First-principles data

| crystal | space group | system | method | remark | result | observed |
|---|---|---|---|---|---|---|
| Co-Fe compound CoFe | Pm-3m, #221 | - | AM05 | - | average DOS within approximately ±0.2 eV of the Fermi level 0.754 states/eV per atom; ⟨vF⟩ 3.281 10⁵ m/s; spin polarisation near the Fermi level -63.09 %; Voigt–Reuss–Hill shear modulus 107.3 GPa; Hill Young's modulus EH 278.2 GPa; stiffness matrix element C11 311.1 GPa | - |
| PtNiSi2 (platinum nickel silicide) | Pmn21, #31 | ε_biax = -1.6% in the (100) plane | AM05 | - | average DOS within approximately ±0.2 eV of the Fermi level 0.267 states/eV per atom | - |
| tellurium (Te) | Pm-3m, #221 | - | GGA-PBE | - | average DOS within approximately ±0.2 eV of the Fermi level 0.571 states/eV per atom; ⟨vF⟩ 15.72 10⁵ m/s | - |
| NaMoO2 | R-3m | -1.2% biaxial strain in the (0001) plane | GGA-PBEsol | - | average DOS within approximately ±0.2 eV of the Fermi level 0.246 states/eV per atom; ⟨vF⟩ 6.496 10⁵ m/s; total energy per atom referenced to zero strain 3.925 meV atom⁻¹; ⟨σ∥⟩ (tension positive) -4.949 GPa | - |
| molybdenum mononitride (MoN) | P63/mmc, #194 | at the lattice parameters of NbN | WC | - | average DOS within approximately ±0.2 eV of the Fermi level 0.908 states/eV per atom; ⟨vF⟩ 3.395 10⁵ m/s | - |
| Ru-Cu-Ga compound RuCuGa4 | Pmmm, #47 | ε_biax = +0.75% in the (001) plane | DFT-LDA | - | average DOS within approximately ±0.2 eV of the Fermi level 0.356 states/eV per atom; total energy per atom referenced to zero strain 0.884 meV atom⁻¹; ⟨σ∥⟩ (tension positive) 1.358 GPa | - |
| ordered Mg0.25Zn0.75Se | R-3m, #166 | - | PBEsol+U | doubtful | average DOS within approximately ±0.2 eV of the Fermi level 0.132 states/eV per atom | - |
| cubic perovskite SrNbO3 | Pm-3m | - | revTPSS | doubtful | average DOS within approximately ±0.2 eV of the Fermi level 0.235 states/eV per atom | - |
| RuBC | P-6m2, #187 | - | GGA-PBEsol | - | average DOS within approximately ±0.2 eV of the Fermi level 0.827 states/eV per atom; ⟨vF⟩ 3.765 10⁵ m/s; spin polarisation near the Fermi level -3.04 %; largest atomic spin magnetic moment 0.668 μ_B | - |
| FeCoPdNi | Pmmm | -1.5% uniaxial strain along [010] | GGA-PBEsol | - | average DOS within approximately ±0.2 eV of the Fermi level 0.746 states/eV per atom; spin polarisation near the Fermi level -61.98 %; largest atomic spin magnetic moment 2.903 μ_B; total energy per atom referenced to zero strain 1.261 meV atom⁻¹; σ (uniaxial, tension positive) -2.169 GPa | - |
| manganese aluminum boride MAB phase | Cmmm, #65 | -0.5% uniaxial strain parallel to [100] | GGA-PBE | - | average DOS within approximately ±0.2 eV of the Fermi level 0.505 states/eV per atom; spin polarisation near the Fermi level 31.92 %; largest atomic spin magnetic moment 0.419 μ_B; total energy per atom referenced to zero strain 0.286 meV atom⁻¹; σ (uniaxial, tension positive) -1.774 GPa | unstrained Mn2AlB2 (Cmmm): ordered moment 0.71 μB (for Mn, 1.6 K, neutron powder diffraction) |
| Ag-In compound Ag3In4 | I4/mmm, #139 | +1.5% uniaxial strain parallel to [001] | PBEsol+SOC | - | average DOS within approximately ±0.2 eV of the Fermi level 0.365 states/eV per atom | - |
| V2Ta Laves phase | Fd-3m, #227 | (001) plane strained biaxially by -4.5%, remaining dimensions unchanged | vdW-DF2 | - | average DOS within approximately ±0.2 eV of the Fermi level 1.063 states/eV per atom | - |
| TaSnTe4 (tantalum tin telluride) | - | isolated sheet, ε_biax = +3% in plane | RPBE+SOC | - | average DOS within approximately ±0.2 eV of the Fermi level 0.371 states/eV per atom | - |
| Ru-Co compound Ru2Co | P-62m, #189 | at the lattice parameters of Ru2Pt | vdW-DF | - | average DOS within approximately ±0.2 eV of the Fermi level 1.330 states/eV per atom; spin polarisation near the Fermi level -1.03 %; largest atomic spin magnetic moment 1.075 μ_B | - |
| Nb2TiCN2 | P3m1, #156 | at the lattice parameters of HfNb2CN2 | SCAN | - | average DOS within approximately ±0.2 eV of the Fermi level 0.474 states/eV per atom | - |